{"compound": "hexagonal Sc₂Te", "space_group": "P6₃mc", "method": "PBEsol", "heat of formation [eV/atom]": -0.62}
{"compound": "ilmenite-type CaSnO₃", "system": "+2% equibiaxial strain in (0001), other strain components zero", "method": "PET-OMAD-S (machine-learned potential)", "energy relative to the unstrained structure [meV atom⁻¹]": 11.24, "avg. in-plane stress (+ = tension) [GPa]": 6.478}
{"compound": "BaAg2SnS4", "space_group": "I222", "system": "-2.4% uniaxial strain along [010]", "method": "HSE06", "calculated direct band gap [eV]": 2.115, "energy relative to the unstrained structure [meV atom⁻¹]": 1.055, "applied uniaxial stress (σ > 0 for tension) [GPa]": -0.557}
{"compound": "TaV2S6", "space_group": "R-3", "method": "HSE06", "mean density of states in a window of roughly ±0.2 eV centred on EF [states/eV per atom]": 0.152, "spin polarisation near the Fermi level [%]": 99.91, "maximum spin magnetic moment on a single atom [μ_B]": 1.504}
{"compound": "rhombohedral Mg₃Zn₄O₇", "space_group": "R3m", "system": "+3% equibiaxial strain in (0001), other strain components zero", "method": "r²SCAN", "average nearest-neighbor distance [angstrom]": 2.000, "shortest Mg–X distance (X in the first shell) [angstrom]": 2.003, "longest Mg bond length in the first coordination shell [angstrom]": 2.021}
{"compound": "tetragonal ScMnAsO", "space_group": "P4/nmm", "system": "-0.5% isotropic strain within the (001) plane", "method": "r²SCAN", "minimum optical phonon frequency ω_min at the Γ point (imaginary modes negative) [cm-1]": 44.20}
{"compound": "orthorhombic ordered Ta₁.₅Nb₀.₅Ni", "space_group": "Fmm2", "method": "PBEsol", "heat of formation [eV/atom]": -0.23}
{"compound": "B2 VRu", "space_group": "Pm-3m", "method": "WC", "mean density of states in a window of roughly ±0.2 eV centred on EF [states/eV per atom]": 1.641, "average Fermi velocity [10⁵ m/s]": 2.979}
{"compound": "monoclinic Ga₂AlB₂P₅", "space_group": "Cm", "method": "MACE-MPA-0 (machine-learned potential)", "remark": "without LO-TO splitting", "highest optical phonon frequency at Γ [cm-1]": 506}
{"compound": "Na2GeN2", "space_group": "I4/mmm", "method": "LDA", "calculated bandgap [eV]": 0.40}
{"compound": "TiRu2", "space_group": "Cmcm", "method": "AM05", "calculated bandgap [eV]": 0.00}
{"compound": "cubic Fr₂TlGaCl₆", "space_group": "Fm-3m", "method": "PBEsol+SOC", "V/N [A^3/atom]": 30.8}
{"compound": "tetragonal Mn₂C", "space_group": "I4/mcm", "method": "r²SCAN", "V/N [A^3/atom]": 9.4}
{"compound": "hexagonal CaPt₂Zn₃", "space_group": "P6/mmm", "method": "PBEsol", "(ρλ)_ab [10⁻¹⁶ Ω m²]": 16.09, "ρλ product along [001] [10⁻¹⁶ Ω m²]": 7.278, "Voigt-Reuss-Hill Poisson ratio ν_VRH": 0.318, "longitudinal sound speed in the polycrystalline material [km/s]": 4.223, "transverse sound velocity vt of the polycrystalline aggregate [km/s]": 2.183, "elastic Debye temperature θD [K]": 282.7}
{"compound": "Zn4Al", "space_group": "C2/m", "method": "PET-MAD-S 1.6 (machine-learned potential)", "B0 [GPa]": 71}
{"compound": "ScSbS2F2", "space_group": "Pmn21", "method": "rVV10", "shear modulus (VRH average) [GPa]": 13.13, "VRH-averaged elastic modulus E [GPa]": 34.02, "Voigt-Reuss-Hill Poisson ratio ν_VRH": 0.295, "longitudinal sound speed in the polycrystalline material [km/s]": 3.532, "transverse sound velocity vt of the polycrystalline aggregate [km/s]": 1.903}
{"compound": "monoclinic MoP₂", "space_group": "C2/m", "system": "under 6 GPa", "method": "r²SCAN", "lattice parameter a [angstrom]": 8.402, "cell parameter along the b axis [angstrom]": 3.128, "lattice constant c [angstrom]": 7.432, "density [g/cm³]": 6.155, "average nearest-neighbor distance [angstrom]": 2.369, "shortest P–X distance (X in the first shell) [angstrom]": 2.174, "experiment": "MoP2 (C2/m): c = 7.472 Å (X-ray diffraction, on the paper's own axes)"}
{"compound": "orthorhombic GeO", "space_group": "Pmn2₁", "method": "LDA", "V/N [A^3/atom]": 14.7}
{"compound": "Hg3BeSe2Te2", "space_group": "R3m", "method": "r²SCAN", "remark": "without LO-TO splitting", "highest optical phonon frequency at Γ [cm-1]": 476}
{"compound": "Ni4N", "space_group": "Pm-3m", "system": "-0.8% biaxial strain in the (001) plane", "method": "OFR2", "net magnetic moment μ [μB/atom]": 0.27}
{"compound": "InGa2AlP4", "space_group": "P-4m2", "method": "LDA", "calculated bandgap [eV]": 1.30}
{"compound": "orthorhombic Sr₂Y₂AgAuSe₆", "space_group": "Amm2", "method": "PET-OMAD-S (machine-learned potential)", "shear modulus (VRH average) [GPa]": 15.84, "VRH-averaged elastic modulus E [GPa]": 42.87, "maximum zone-centre vibrational frequency of the computational cell [cm-1]": 189.9, "excess enthalpy over a mechanical mixture of Cmcm SrYAgSe₃ and Cmcm SrYAuSe₃ [meV atom⁻¹]": -0.282, "Voigt-Reuss-Hill Poisson ratio ν_VRH": 0.353, "longitudinal sound speed in the polycrystalline material [km/s]": 3.303}
{"compound": "GeSi7C2", "space_group": "R3m", "system": "at 4 GPa", "method": "SG4", "V/N [A^3/atom]": 15.4}
{"compound": "monoclinic W₂NbC₂Si", "space_group": "Cm", "method": "r2SCAN+D3(BJ)", "mean density of states in a window of roughly ±0.2 eV centred on EF [states/eV per atom]": 0.494}
{"compound": "tetragonal Hf₃TaRh₂", "space_group": "P4/mmm", "method": "PBEsol", "ρλ product along [001] [10⁻¹⁶ Ω m²]": 42.31}
{"compound": "tetragonal ordered BeCd₀.₅Zn₀.₅Te₂", "space_group": "I-4", "method": "r²SCAN", "effective mass of electrons [m_0]": 0.35}
{"compound": "orthorhombic Zr₄NiCu", "space_group": "Cmmm", "method": "MACE-MPA-0 (machine-learned potential)", "remark": "without LO-TO splitting", "highest optical phonon frequency at Γ [cm-1]": 196}
{"compound": "orthorhombic Mg₂GeO₄", "space_group": "Imma", "method": "r2SCAN+D3(BJ)-ATM", "remark": "doubtful", "hole effective mass mh* harmonically averaged over directions [m_0]": 3.234}
{"compound": "cubic Ca₃InO", "space_group": "Pm-3m", "method": "SevenNet-0 (machine-learned potential)", "minimum optical phonon frequency ω_min at the Γ point (imaginary modes negative) [cm-1]": 92.17}
{"compound": "orthorhombic Mo₃Ru₂Cu₃", "space_group": "Amm2", "method": "PBEsol", "density [g/cm³]": 10.42, "average nearest-neighbor distance [angstrom]": 2.581, "lattice parameter a [angstrom]": 4.294, "cell parameter along the b axis [angstrom]": 5.348, "lattice constant c [angstrom]": 9.447, "⟨dNN⟩ (Ru site, 12-fold coordination) [angstrom]": 2.678}
{"compound": "Mn4PtNi", "space_group": "Cmmm", "method": "MVS", "net magnetic moment μ [μB/atom]": 2.23}
{"compound": "monoclinic Na₂ScAsS₄", "space_group": "P2/m", "method": "r²SCAN", "hole effective mass mh* harmonically averaged over directions [m_0]": 0.451}